Computed values

compound	space group	case	functional	remark	result	experimental value
BeCdSi2As4	I-4, no. 82	-	r²SCAN	-	lowest optical-branch frequency at the BZ center (negative for an imaginary mode) 78.52 cm-1; lattice thermal conductivity (κ_xx + κ_yy + κ_zz)/3 at room temperature 16.63 W/m-K; 300 K lattice thermal conductivity (LTC) transverse to the c axis 17.30 W/m-K; c-axis lattice thermal conductivity at room temperature 15.29 W/m-K; orientation-averaged phonon thermal conductivity at room temperature for isotopically pure material 17.08 W/m-K	-
dimagnesium silicide (Mg2Si)	Fm-3m, no. 225	+2% uniaxial deformation along [111], cell otherwise fixed	r²SCAN0	-	calculated smallest direct gap 3.293 eV	unstrained Mg2Si (fluorite, Fm-3m): smallest direct gap 2.1 eV (Γ15 to Γ1 transition, from optical spectra)
CsYRuH6	F-43m, no. 216	-	GGA-PBEsol	-	formation energy per atom -0.2 eV atom⁻¹	-
PbBeSnTe3	Imm2, no. 44	-	HSE	-	DOS near E_F (about ±0.2 eV) 0.083 states/eV per atom	-
titanium(IV) telluride (TiTe2)	R3m, no. 160	-	rVV10	-	volume per atom 28 Å³ per atom	TiTe2 (P-3m1): volume 26.76 Å³/atom (diffraction)
RuPt3	P4/mmm	-	r²SCAN	-	in-plane ρλ product 4.729 10⁻¹⁶ Ω m²; out-of-plane (c-axis) ρλ product 7.886 10⁻¹⁶ Ω m²	-
BeHg2Zn2Se5	I-4m2, no. 119	-	GGA-PBEsol	-	compression modulus 61 GPa	-
C49 zirconium disilicide	-	external pressure of 12 GPa	HSE	-	volume per atom 15 Å³ per atom	ZrSi2 (Cmcm) at ambient pressure: volume 16.79 Å³/atom (diffraction)
ordered CdS0.2Se0.6Te0.2	R3m, no. 160	-	vdW-DF3-opt1	-	formation energy per atom -0.5 eV atom⁻¹	-
ordered Ba2PI0.5Br0.5	P2/m, no. 10	-	r²SCAN+D4	doubtful	electron effective mass 0.47 m₀	-
V10InGa	C2/m	-2% biaxial strain in the (100) plane	r²SCAN	-	volume per atom 14 Å³ per atom	-
Ru2Rh	I4/mmm, no. 139	-	HISS	-	DOS near E_F (about ±0.2 eV) 0.651 states/eV per atom; average band velocity magnitude at E_F 7.421 10⁵ m/s	-
TiPdCoGa	F-43m, no. 216	-	MACE-MPA-0 (machine-learned potential)	-	volume per atom 14 Å³ per atom	-
SrNiBr6	R-3m, no. 166	-	vdW-DF2	-	volume per atom 33 Å³ per atom	-
iron orthotantalate (FeTaO4)	I-4m2, no. 119	(001)-plane biaxial strain: -2.4%	GGA-PBEsol	-	volume per atom 12 Å³ per atom	-
HfTiIr2Ag2Ga2	P-4m2	-	r²SCAN	-	ρ 12.62 g/cm^3; average distance from each atom to its closest neighbor 2.716 Å; lattice parameter a 4.423 Å; lattice parameter c 6.499 Å; ⟨d⟩ from the Ag site to its 13 NNs 2.889 Å	-